First-principles data

Task: estimate the r2SCAN result for SrCa3Cu2Sb2 (P-4m2, no. 115).
Answer: heat of formation -0.61 eV atom⁻¹

Task: estimate the HSE06 result for the neutral P vacancy (site 1 of 2) in ordered LaP0.8Sb0.2 (C2/m, no. 12) (30-atom cell).
Answer: DOS near E_F (about ±0.4 eV) 0.246 states/eV per atom

Task: estimate the vdW-DF2 result for neutral interstitial La in La2Ag4ZnAl3 (C222, no. 21) (30-atom cell).
Answer: DOS near E_F (about ±0.4 eV) 0.583 states/eV per atom

Task: estimate the LDA result for Sr3CaPt2Pd (R3m, no. 160) (remark: doubtful: it includes the strain energy of another functional's geometry).
Answer: Ca4Pt2Pd–Sr4Pt2Pd mixing energy (R-3m endmembers as reference) 20.31 meV atom⁻¹

Q: What does AM05 give for Ga2AlNP2(1 0 0) (I-4m2, no. 119) (7.3 Å film) (remark: doubtful: it includes the strain energy of another functional's geometry)?
A: The γ_surf is 0.83 J/m².

Task: estimate the PBEsol result for the neutral In vacancy (site 2 of 2) in ordered In0.75Al0.25P (I-42m, no. 121) (32-atom cell).
Answer: avg. 1NN radial relaxation around the defect (+ outward, − inward) 0.025 Å and maximum change in position of a host atom 0.109 Å

Q: What does PBEsol give for InSb2O4Br (P4/mmm, no. 123)?
A: The median energy of optical transitions is 5.343 eV.

Task: estimate the r2SCAN result for Ru-site Ir (site 1 of 2) in Ca2Ru2O7 (Imma, no. 74) (1 in 8) (remark: doubtful: the cell isn't fully relaxed).
Answer: DOS near E_F (about ±0.4 eV) 0.227 states/eV per atom, spin polarisation in the vicinity of the Fermi level -14.79 %, net spin magnetic moment per cell 2.107 Bohr magnetons and largest single-site spin moment (m_max) 1.680 Bohr magnetons

Task: estimate the r2SCAN+D3(BJ) result for WMoSSe3 (P21/m, no. 11).
Answer: heat of formation -0.76 eV atom⁻¹

Q: What does HSE12s give for Sr2Pd4As3 (I-4m2, no. 119)?
A: The theoretical energy band gap is 0.00 eV.

Q: What does HSE03 give for CdI2 (P-3m1)?
A: The theoretical minimum direct band gap is 3.251 eV and the hole conductivity effective mass (directional harmonic mean) is 0.913 m_0.
Experiment gives CdI2 (P63mc) a smallest direct gap of 3.8 eV (at an unstated temperature, by optical reflectivity, on a single crystal).

Q: What does PET-OMat-S (machine-learned potential) give for AuIn(0 0 1) (Cmcm, no. 63) (8.5 Å film)?
A: The γ_surf is 0.62 J/m².

Task: estimate the MS0 result for BaSrPBr (R3m, no. 160).
Answer: theoretical minimum direct band gap 1.964 eV

Task: estimate the HSE06 result for Te-site As (site 7 of 8) in ordered Cd0.375Zn0.625Te (P1, no. 1) (1 in 16) (remark: doubtful: it includes the strain energy of another functional's geometry).
Answer: energy of substitution 1.71 eV

Task: estimate the PBEsol result for AuAg4 (R-3m, no. 166).
Answer: volume 16.7 A^3/atom

Task: estimate the r2SCAN result for the neutral Ni vacancy (site 4 of 4) in Ir3PtNi4Si8 (Pm, no. 6) (32-atom cell).
Answer: avg. 1NN radial relaxation around the defect (+ outward, − inward) -0.058 Å and maximum change in position of a host atom 0.173 Å

Task: estimate the r2SCAN result for the neutral Cs vacancy (11-fold site) in Cs2Sb (Pnma, no. 62) (48-atom cell, Cs-rich).
Answer: formation energy E_f 1.07 eV

Q: What does HSE06 give for a (0001) film of BaMo3Te3 (about 11 Å thick, with Sr for the outermost Ba)?
A: The work function φ is 3.36 eV.

Q: What does PBEsol give for Ta-site Nb (12-fold site) in Ta3B4 (Immm, no. 71) (1 in 15)?
A: The energy of substitution is -0.15 eV.

Task: estimate the r2SCAN+D3(BJ) result for a freestanding sheet of SiTe (Cmc21, no. 36) (1 layer).
Answer: cleavage energy E_cl 0.31 J/m²

Q: What does r2SCAN+D3(BJ) give for Ni10As2Te3Se (Amm2, no. 38)?
A: The theoretical energy band gap is 0.00 eV.

Q: What does r2SCAN+SOC give for TiIrGe (P-6m2, no. 187)?
A: The DOS near E_F (about ±0.4 eV) is 0.618 states/eV per atom.

Q: What does TM give for GaAlNAs(1 1 0) (P2221, no. 17) (7.1 Å film) (remark: doubtful: it includes the strain energy of another functional's geometry)?
A: The γ_surf is 0.44 J/m².

Q: What does PBEsol give for Ta2Pt (I4/mcm, no. 140)?
A: The volume is 17.3 A^3/atom.

Task: estimate the r2SCAN result for CdHg4SSe4(1 0 0) (Imm2, no. 44) (8.6 Å film).
Answer: mean nearest-neighbour distance 2.573 Å, slab thickness between the outermost nuclei 7.173 Å and shortest interatomic contact 2.493 Å

Task: estimate the r2SCAN+SOC result for ordered Mg0.8Zn0.2In (P4/mmm, no. 123) (remark: doubtful).
Answer: DOS near E_F (about ±0.2 eV) 0.334 states/eV per atom

Task: estimate the r2SCAN result for Cd2Ge2AsP3 (C2).
Answer: heat of formation -0.16 eV atom⁻¹

Q: What does SOGGA give for Ca-site Sc (12-fold site) in Ca3Pd9B2Ge (P-3, no. 147) (1 in 9)?
A: The DOS near E_F (about ±0.4 eV) is 0.339 states/eV per atom.

Task: estimate the r2SCAN result for neutral interstitial Cl in CsCdVCl6 (P312, no. 149) (27-atom cell).
Answer: maximum change in position of a host atom 1.311 Å

Q: What does MN12-SX give for Pt-site Ir (next to 3 Pd and 9 Pt) in Pt6Pd2Cu (P-6m2, no. 187) (16.7% Ir)?
A: The DOS near E_F (about ±0.4 eV) is 0.711 states/eV per atom.

Q: What does HSE06 give for Ru3Pt2Ni (Cm, no. 8)?
A: The theoretical energy band gap is 0.00 eV.

Task: estimate the MS1 result for a freestanding sheet of MgI2 (R-3m, no. 166) (2 layers).
Answer: electron effective mass m* 0.40 m_0